Simulation summary

| crystal | space group | system | method | remark | result | lab value |
|---|---|---|---|---|---|---|
| tetragonal LiHg$_2$Cd$_4$Ga(001) surface | No. 140 | - | r2SCAN meta-GGA | - | work function 3.76 eV | - |
| Tl2CuCdScTe4 | R3m | temperature: 600, bands: hse06, doping: 19 | Boltzmann transport at a constant relaxation time (r2SCAN's bands fitted to HSE06's, with spin-orbit coupling) | - | Seebeck coefficient with 10¹⁹ holes per cm³ at 600 K from the bands alone 322 μV/K; conductivity mass with 10¹⁹ holes per cm³ at 600 K 0.49 mₑ; complexity factor with 10¹⁹ holes per cm³ at 600 K 1.4; peak power factor with holes at 600 K for 10 fs 10.9 μW/(cm K²); peak power factor with holes at 600 K for 10 fs along the best axis 14.1 μW/(cm K²); ratio of the best axis's peak power factor with holes at 600 K to the worst axis's at that doping 2.9 | - |
| orthorhombic RbNaCaI$_3$Br | No. 62 | - | r2SCAN meta-GGA | - | formation energy -1.81 eV/atom | - |
| Ta3Sn | Cmcm | - | DFT (PBEsol) | - | net magnetic moment 0.00 μB/atom | - |
| trigonal GaAsHBr | No. 156 | - | r2SCAN with independent particles and HSE06's gap | - | spread of the onset of absorption between polarisations 2.05 eV; electronic permittivity by independent particles 5.59; limiting solar efficiency of a film 500 nm thick 21.1 %; absorption coefficient at 589 nm 2.33 per μm | - |
| triclinic AgAu$_3$O$_6$ | No. 1 | temperature: 900, bands: hse06, carriers: electrons, doping: 19 | AMSET without the carriers' screening of phonons (r2SCAN's bands fitted to HSE06's, with spin-orbit coupling) | - | rate at which polar phonons scatter electrons in the pure crystal at 900 K 83.8 per ps; conductivity with 10¹⁹ electrons per cm³ at 900 K by AMSET 5 S/cm; Seebeck coefficient with 10¹⁹ electrons per cm³ at 900 K by AMSET -525 μV/K | - |
| Mg3ZnO4 | Pm-3m | - | AMSET without the carriers' screening of phonons (r2SCAN's bands fitted to HSE06's, with spin-orbit coupling) | - | mobility of electrons at 900 K by AMSET 15 cm²/(V s); peak power factor with electrons at 900 K by AMSET 2.2 μW/(cm K²); Seebeck coefficient with 10¹⁹ electrons per cm³ at 900 K by AMSET -260 μV/K; peak figure of merit with electrons at 900 K for an assumed lattice 0.16; mobility of electrons at 900 K by AMSET along the second-best axis 15 cm²/(V s); rate at which polar phonons scatter electrons in the pure crystal at 900 K 357.1 per ps | - |
| zinc-blende GaAs(110) surface | No. 216 | - | r2SCAN meta-GGA | - | surface energy 0.72 J/m2 | surface energy = 0.76 J/m² ((110) face, fracture surface energy) |
| monoclinic Tl$_3$FeS$_4$ | No. 5 | carriers: holes | HSE06 hybrid DFT | without spin-orbit coupling | hole mass in HSE06, in the lightest direction 0.70 mₑ; hole mass in HSE06, in the heaviest direction 4.43 mₑ; assured density-of-states mass of the holes in HSE06 1.91 mₑ; complexity factor of the holes in HSE06 2.7; assured complexity factor of the holes in HSE06 2.7; least vertical distance from the holes' band to the next, near its edge, in HSE06 0.31 eV | - |
| trigonal GaSi$_2$Se | No. 156 | - | HSE06 hybrid DFT | - | theoretical band gap 1.40 eV | - |
| RaGeO3 | P212121 | - | r2SCAN meta-GGA | - | shear modulus 24 GPa; Young's modulus 63 GPa | - |
| Li2TiO2 | P21/m | - | r2SCAN meta-GGA | - | density 3.60 g/cm³; cohesive energy 4.89 eV/atom | - |
| cubic ScGa | No. 221 | - | r2SCAN+rVV10 | - | density 5.17 g/cm³; energy above competing phases 44 meV/atom; cohesive energy 4.27 eV/atom; states at Fermi level 0.39 per eV per atom | - |
| orthorhombic OsSi$_2$ | No. 64 | - | QSGW | - | theoretical band gap 1.45 eV | band gap = 1.4 eV (thermal activation of high-temperature resistivity) |
| trigonal Fe$_7$Co$_2$(01$\bar{1}$3) surface | No. 164 | - | r2SCAN meta-GGA | - | work function 4.90 eV | - |
| hexagonal Sc$_3$SiN$_2$ | No. 194 | - | r2SCAN meta-GGA | - | spin polarisation of the current, negative for the minority spin 0.00 %; lowest plasma frequency of any direction 1.56 eV; highest plasma frequency of any direction 4.24 eV; resistivity times mean free path 24.5 10⁻¹⁶ Ω m²; resistivity times mean free path, along the best axis 17.7 10⁻¹⁶ Ω m²; resistivity times mean free path, along the worst axis 108.0 10⁻¹⁶ Ω m² | - |
| KNaTaWO6 | R3m | - | DFT (PBEsol) | - | density 7.16 g/cm³; states at Fermi level 0.15 per eV per atom | - |
| hexagonal ZnWN$_2$ | No. 194 | - | strained cells' levels (r2SCAN, without spin-orbit coupling) | - | holes' deformation potential 3.4 eV | - |
| tetragonal BeSnP$_2$ | No. 122 | - | HSE06 hybrid DFT | - | least vertical distance from the electrons' band to the next, near its edge, in HSE06, up to 5 eV 0.12 eV | - |
| chalcopyrite GaAlAs$_2$ | - | - | MPB, on r2SCAN with the gap of HSE06 | - | least pitch of two waveguides at 1310 nm 1001 nm | - |
| rhombohedral TlBiSe$_2$(0001) surface | No. 166 | - | r2SCAN+rVV10 | - | ionization energy 4.31 eV | - |
| rhombohedral LiPaO$_3$ | No. 161 | - | r2SCAN meta-GGA | - | formation energy -3.38 eV/atom | - |
| rhombohedral KPdSe$_2$ | No. 166 | - | r2SCAN meta-GGA | - | density 4.18 g/cm³; energy above competing phases 88 meV/atom; cohesive energy 3.23 eV/atom | - |
| tetragonal ZnCo$_2$O$_4$ | No. 91 | - | r2SCAN meta-GGA | - | largest atomic moment 2.67 μB; magnetisation 0.00 T; lead of parallel spins over the best other order -30 meV per magnetic atom | - |